formula	space group	system	experimental value	functional	remark	result
monoclinic Ca<sub>2</sub>HfVSb<sub>4</sub>	P2/m, no. 10	-	-	r2SCAN meta-GGA	-	formation energy -0.7 eV/atom
rhombohedral HgZn<sub>4</sub>S<sub>3</sub>Se<sub>2</sub>	R3m, no. 160	-	-	r2SCAN meta-GGA	-	volume 22 Å³/atom
NaAl2BiO6	R3	-	-	DFT-LDA	-	mean electron effective mass 0.35 m_e
BaAu2BP	I4mm	-	-	HSE06 hybrid DFT	-	lowest optical phonon at the zone centre (negative if imaginary) 37.74 cm⁻¹
orthorhombic Sn<sub>3</sub>S<sub>2</sub>Se	Immm, no. 71	-	-	rSCAN	-	computed band gap 0.0 eV
Sr4NiAu	P4/mmm	-	-	HSE06 hybrid DFT	without LO-TO splitting	highest zone-center phonon frequency 130 cm-1
tetragonal GaAl<sub>2</sub>As<sub>3</sub>	I-4m2, no. 119	-	-	PET-OMAD-S (machine-learned potential)	-	volume 23 Å³/atom
monoclinic In<sub>2</sub>GaAlP<sub>4</sub>	Cm, no. 8	-	-	MACE-MPA-0+D3(BJ) (machine-learned potential)	-	highest zone-centre vibration of the computed cell 415.7 cm⁻¹
titanite-type CaGe2O5	C2/c	-2% uniaxial strain along [010]	unstrained CaGe2O5 (P1): volume 11.28 Å³/atom (diffraction)	DFT-LDA	-	volume 11 Å³/atom
orthorhombic YAlB	Cmcm, no. 63	-	-	r2SCAN meta-GGA	-	density of states within about 0.2 eV of the Fermi level 0.508 states/eV per atom; Drude plasma energy (mean over directions) 4.494 eV; resistivity times mean free path, ρλ (mean over directions) 13.45 10⁻¹⁶ Ω m²
AuN2Te	P-1, triclinic	-	-	rVV10	-	volume 26 Å³/atom
PtAgCu2	I4/mmm	-	-	PET-MAD-S 1.6 (machine-learned potential)	-	formation energy 0.0 eV/atom